Simulation summary

rhombohedral MgGeN$_{2}$ (R3m, No. 160) (uniaxial strain ∥ [0001]: +0.5%) was studied in PBEsol, where its average volume per atom equals 12.0 Å³/atom.
tetragonal Ca$_{3}$AgGa$_{2}$ (P4/mmm, No. 123) was studied in PBEsol, where its average volume per atom equals 23.7 Å³/atom.
rhombohedral Ca$_{2}$NCl (R-3m, No. 166) was studied in r²SCAN, where its average volume per atom equals 18.9 Å³/atom.
YNiGa2 (R-3m) was studied in HSE06, where its average volume per atom equals 18.1 Å³/atom. Experiment gives YNiGa2 (Cmcm) a volume of 17.18 Å³/atom (diffraction).
Within HSE06, TaTiNb4Si4 (P4/m) is found to have an average volume per atom of 15.5 Å³/atom.
Within PET-OMat-S (machine-learned potential), hexagonal perovskite Ba$_{5}$Ta$_{4}$O$_{15}$ (uniaxial strain ∥ [1-100]: -0.8%) is found to have an average volume per atom of 14.8 Å³/atom. Experimentally, unstrained Ba5Ta4O15 (P-3m1) has a volume of 14.29 Å³/atom (298 K, diffraction).
tetragonal Ca$_{4}$Cu$_{4}$SbAs$_{3}$ (I4mm, No. 107) (P = 5 GPa) was studied in r²SCAN, where its average volume per atom equals 19.0 Å³/atom.
Within r2SCAN+rVV10, YBiO2S (P3m1) is found to have an average volume per atom of 17.3 Å³/atom.